Computed values

| Formula | Symmetry | Case | experimental value | Theory | Remark | Volume per atom [A^3/atom] |
|---|---|---|---|---|---|---|
| Co2Pt | P-3m1 | +1% biaxial strain in the (0001) plane | - | MACE-MPA-0 (machine-learned potential) | - | 13.1 |
| Ga₄Al₃N₃As₄ | Imm2, no. 44 | - | - | PBEsol | - | 16.9 |
| C₂₀H₁₄S₂ | P2₁/c, no. 14 | at p = 3 GPa | C20H14S2 (P21/c) at ambient pressure: volume 10.11 Å³/atom (93 K, diffraction) | PET-OMat-S+D3(BJ) (machine-learned potential) | doubtful: it relaxed to a cell whose proportions differ from the given one's by over 8% | 8.5 |
| Cr₃MnO₈ | Cm, no. 8 | - | - | PET-OMat-S (machine-learned potential) | - | 11.5 |
| FrCrF6 | R-3m | spins alternating (10-10) planes | - | r2SCAN | - | 18.0 |
| TaTiNb₁₆ | C2/m, no. 12 | - | - | MACE-MPA-0 (machine-learned potential) | - | 18.2 |
| Ta₂TiMoSi₄ | Pmm2, no. 25 | +1% [010] uniaxial strain | - | PBEsol | - | 15.1 |
| Ta₂SnTe₃S₃ | Cm, no. 8 | - | - | rev-vdW-DF2 | - | 24.8 |
| Sc₄S₂SeTe₃ | Imm2, no. 44 | - | - | PBEsol | - | 23.0 |
| TeSe | P1, no. 1 | +1% [100] uniaxial strain | - | rev-vdW-DF2 | doubtful: it relaxed to a cell whose proportions differ from the given one's by over 8% | 29.1 |
| Zr₆RuTeSe | P6̄, no. 174 | - | - | PBEsol | - | 20.2 |
| Ti₄Ru₂Fe₄Ir₂Zn₃Ga | Fmm2, no. 42 | at p = 6 GPa | - | r2SCAN | - | 13.1 |
| Cs2Ag2NiPdSe4 | Pmm2 | - | - | r2SCAN | - | 28.8 |
| FeB | P6̄m2, no. 187 | - | FeB (Pnma): volume 8.23 Å³/atom (300 K, diffraction) | r2SCAN+rVV10 | - | 8.0 |
| Sc₅Ag₄In | P4/mmm, no. 123 | - | - | vdW-DF3-opt1 | - | 19.8 |
| cubic K2SnCl6 | Fm-3m | - | volume 27.45 Å³/atom (diffraction) | AM05 | - | 29.7 |
| Sc2S | P63mc | - | - | PBEsol | - | 19.9 |
| TiTa₂Ge₆ | C222, no. 21 | - | - | PET-OMat-S (machine-learned potential) | - | 16.3 |
| LaScAl₂O₆ | P4/mmm, no. 123 | at p = 3 GPa | - | CHGNet 0.3.0 (machine-learned potential) | - | 10.2 |
| SnGeSeTe | R3̄m, no. 166 | R3̄m-ordered, unlike-pair fraction 25% | - | PET-MAD-S 1.6 (machine-learned potential) | - | 27.1 |
| SbInO3 | Pnma | - | - | r2SCAN | - | 13.5 |
| alpha-TiAu | - | ε_biax = +1.5% in the (110) plane | unstrained TiAu (Pm-3m): volume 17.23 Å³/atom (diffraction) | TM | - | 16.9 |
| TiMo₄Al | C2/m, no. 12 | - | - | PBEsol | - | 15.3 |
| Mo2V2C3 | R3m | at 16 GPa | - | r2SCAN | - | 10.0 |
| CaAuBi | P6₃/mmc, no. 194 | - | CaAuBi (F-43m): volume 26.80 Å³/atom (diffraction) | SevenNet-0 (machine-learned potential) | - | 28.1 |
| Cu₂HgSiSeS₂Te | Cm, no. 8 | +1% [001] uniaxial strain | - | HSE06 | - | 22.5 |
| Sr₂CaBi₂ | Cmc2₁, no. 36 | - | - | SevenNet-0 (machine-learned potential) | - | 38.3 |
| Ga7P2Bi4Sb | R3m | - | - | r2SCAN | - | 28.0 |
| Sn₇Ge₂Si₅ | R3m, no. 160 | - | - | PET-OMAD-S (machine-learned potential) | - | 27.3 |
| Cr₃Co | Pm3̄n, no. 223 | - | - | HSE06 | doubtful | 11.1 |
| MgPt₂Al | P4/mmm, no. 123 | - | - | MS-PBEl | - | 14.9 |
| wurtzite GaSb | - | - | - | revTPSS | - | 28.7 |